crystal  symmetry  system  functional  remark  result  measured
strontium silver vanadium oxide (SrAg₂V₄O₁₂)  P4/nbm, no. 125  (110)-oriented surface, outermost layer a half-occupied layer of SrAg, subsurface 2 O, from the bulk band edges  DFT-HSE06  -  E_vac − E_VBM 6.01 eV  -
GdNiZn  P-62m  (0001) surface, ending in Gd3Ni over Ni2Zn3  DFT-r2SCAN  -  electron work function 3.16 eV  -
Hf3Zr3In2  Pmmm  (001) surface, ending in ZrIn over 2 Hf  DFT-r2SCAN  -  electron work function 3.68 eV  -
brannerite-type ZnV₂O₆  C2/m, no. 12  Cl-for-O substitution, site multiplicity 4, Wyckoff letter i, coordinates 0.35, 0, 0.89  DFT-HSE06  -  300 K emission peak width (FWHM) for capture of a VBM hole by the 0 charge state 0.66 eV  -
rock-salt CaTe  -  (110)-oriented surface, outermost layer a half-occupied layer of CaTe, subsurface CaTe, from the bulk band edges  DFT-HSE06  -  electron affinity (EA) 2.70 eV  CaTe (Fm-3m): electron affinity = 3.53 eV (temperature dependence of conductivity and thermionic emission)
β-Ga₂O₃  C2/m, no. 12  Au-for-Ga substitution, site multiplicity 4, Wyckoff letter i, coordinates 0.34, 0, 0.19  r2SCAN with HSE06 band edges  -  (2−/−) thermodynamic transition level above the valence band edge 3.55 eV; (2−/−) thermodynamic transition level below the conduction band edge 0.63 eV  -
ZnSeS (S content 36.4%)  F4̄3m, no. 216  chemically disordered alloy  DFT-r2SCAN  -  average Zn–Se bond length 2.44 Å; average Zn–S bond length 2.35 Å  -
Sr₃VTiO₇  I4/mmm, no. 139  chemically disordered alloy  DFT-HSE06  -  calculated VBM–CBM gap 2.36 eV  -
yttrium scandium oxide (Y₃ScO₆)  Cmc2₁, no. 36  Mg-for-Y substitution, 8b (0.2 0.39 0.05), allowed μi giving the lowest defect E_form  r2SCAN with HSE06 band edges  -  formation energy for EF in the middle of the band gap 0.44 eV  -
ordered ZnTe₀.₂₅Se₀.₇₅  P4̄3m, no. 215  Fe-for-Zn substitution  r2SCAN+rVV10 with HSE06 band edges  -  unpaired-spin count for q = +1 5; unpaired-spin count for q = 0 4; unpaired-spin count for q = -1 3  -
TiCoNiIr  Pmmm  (001) surface, ending in CoNi over TiIr  DFT-r2SCAN  -  electron work function 4.22 eV  -
scandium telluride (Sc₂Te₃)  Fddd, no. 70  Zn-for-Sc substitution, Wyckoff position 16g (0.12, 0.12, 0.04), chemical potential limit giving the lowest defect formation energy  r2SCAN+rVV10 with HSE06 band edges  -  defect formation energy of the 0 charge state for EF at the valence band edge 1.05 eV; defect formation energy of the -1 charge state for EF at the valence band edge 1.06 eV  -
Li₁₆Ta₂ON₈  R3̄, no. 148  (101̄7)-oriented surface, outermost layer N (out of LiTaN₂), subsurface Li, a half-occupied layer of Li, a half-occupied layer of Li, N, LiTaN (out of LiTaN₂) and 2 Li  DFT-r2SCAN  -  γ_surf 1.18 J m⁻²  -
ordered Ge₀.₃₁₂₅Si₀.₆₈₇₅  Cm, no. 8  (112)-oriented surface, outermost layer Ge₃Si₅, subsurface Ge₂Si₆, from the bulk band edges  DFT-r2SCAN  -  E_vac − E_VBM 4.90 eV  -
indium iridium oxide (In₆IrO₁₂)  R3̄, no. 148  (0001)-oriented surface, outermost layer 3 O, subsurface 3 O and 3 In  DFT-r2SCAN  -  offset of occupied surface levels above the VB edge 0.11 eV; mean in-plane tensile surface stress 2.9 N/m  -
LaIr2Ga2  I4/mmm  (103) surface, ending in Ir over Ga  DFT-r2SCAN  -  electron work function 4.16 eV  -
ordered Ba₁.₅Ca₀.₅Si  Ibam, no. 72  Ca-site vacancy, growth conditions most conducive to defect formation  r2SCAN with HSE06 band edges  further charges may be stable  defect formation energy of the +4 charge state for EF at the valence band edge 1.81 eV; defect formation energy of the +3 charge state for EF at the valence band edge 1.58 eV; defect formation energy of the +2 charge state for EF at the valence band edge 1.69 eV; defect formation energy of the +1 charge state for EF at the valence band edge 1.98 eV; defect formation energy of the -2 charge state for EF at the valence band edge 2.03 eV  -
indium tin oxide (In₄Sn₃O₁₂)  P1, no. 1  In antisite on the Sn site, Wyckoff site 1a, x = 0.26, y = 0.08, z = 0.54  r2SCAN with HSE06 band edges  -  unpaired-spin count for q = +1 0.00; unpaired-spin count for q = 0 1; unpaired-spin count for q = -1 0.00  -
HfSe₀.₃₃₃S₂.₆₆₇  P2₁/m, no. 11  chemically disordered alloy  r2SCAN+rVV10  -  alloy mixing energy E_mix 3.0 meV/atom; solid-solution interaction parameter W 0.040 eV per shared site; ρ 5.79 g/cc; volume in excess of the Vegard's law prediction 0.2 %  -
MgSnAsP  I2₁2₁2₁, no. 24  Mg-site vacancy  DD-RSH-CAM  -  (+/2+) thermodynamic transition level above the valence band edge 0.58 eV; (+/2+) thermodynamic transition level below the conduction band edge 1.28 eV; (0/+) thermodynamic transition level above the valence band edge 0.79 eV; donor ionization energy (0/+) 1.07 eV; (2−/0) thermodynamic transition level above the valence band edge 0.94 eV; (2−/0) thermodynamic transition level below the conduction band edge 0.92 eV  -
gamma-Ca₃(PO₄)₂  -  (0001)-oriented surface, outermost layer Ca, subsurface 3 O  DFT-r2SCAN  -  γ_surf 0.76 J m⁻²  -
c-Zr₃N₄  I4̄3d, no. 220  Cr-for-Zr substitution, μi fixed by the host's decomposition phases  r2SCAN with HSE06 band edges  -  defect formation energy of the +2 charge state for EF at the valence band edge 1.71 eV; defect formation energy of the +1 charge state for EF at the valence band edge 1.67 eV; defect formation energy of the 0 charge state for EF at the valence band edge 2.00 eV; defect formation energy of the -1 charge state for EF at the valence band edge 2.56 eV; defect formation energy of the -2 charge state for EF at the valence band edge 4.26 eV  -
Sr2NdTaO6  P21/c  Ta on Nd's site, in the growth that favours it most  r2SCAN with HSE06 band edges  -  defect formation energy of the +2 charge state for EF at the valence band edge -7.50 eV; defect formation energy of the +1 charge state for EF at the valence band edge -3.05 eV; defect formation energy of the 0 charge state for EF at the valence band edge 2.13 eV; defect formation energy of the -1 charge state for EF at the valence band edge 7.06 eV; defect formation energy of the -2 charge state for EF at the valence band edge 12.61 eV  -
Bi₃B₅O₁₂  Pnma, no. 62  Bi-site vacancy, 4c (0.04, 0.25, 0.19)  r2SCAN+rVV10 with HSE06 band edges  -  FWHM at 300 K of the luminescence from electron capture by a centre of charge -2 0.79 eV  -
struvite-type TlMgAsO₄·6H₂O  -  -  r2SCAN+rVV10  -  formation enthalpy -1.30 eV/atom  -
Si2N2O  Cmc21  V migration by the interstitial mechanism, orthorhombic, charge +2, unpaired electrons: 3  DFT-HSE06  -  migration energy barrier along the [0 0 1] direction 0.64 eV  -
D023-ZrGa₃  -  (001)-oriented surface, outermost layer Ga, subsurface Zr  DFT-r2SCAN  -  electron work function 3.92 eV  -
RbTiO(PO₄)  Pna2₁, no. 33  self-trapped hole (STH)  DFT-r2SCAN  -  self-trapping energy 0.91 eV; energy level above the valence band maximum 2.39 eV; lattice distortion energy 1.48 eV  -
aluminum vanadium molybdenum oxide (AlVMoO₇)  Pnma, no. 62  (410)-oriented surface, outermost layer O, subsurface O and 2 O, from the bulk band edges  DFT-HSE06  -  E_vac − E_VBM 9.03 eV  -
titanium tungsten boride (Ti₃WB₄)  Pm, no. 6  (001)-oriented surface, outermost layer Ti, subsurface B, B, Ti and W and, on the other side, outermost layer Ti, subsurface B, B and W  DFT-r2SCAN  -  mean surface energy γ 3.96 J m⁻²; average isotropic surface stress (positive = tensile) 1.3 N/m  -
zinc beryllium telluride (Zn₃BeTe₄)  P4̄3m, no. 215  Be-site vacancy  DFT-HSE06  -  (2−/−) thermodynamic transition level above the valence band edge 0.43 eV; (2−/−) thermodynamic transition level below the conduction band edge 2.35 eV  -
LiPrO2  P21/c  O vacancy, site 4e at 0.07 0.63 0.8, in the growth that favours it most  r2SCAN with HSE06 band edges  -  formation energy for EF in the middle of the band gap -0.86 eV  -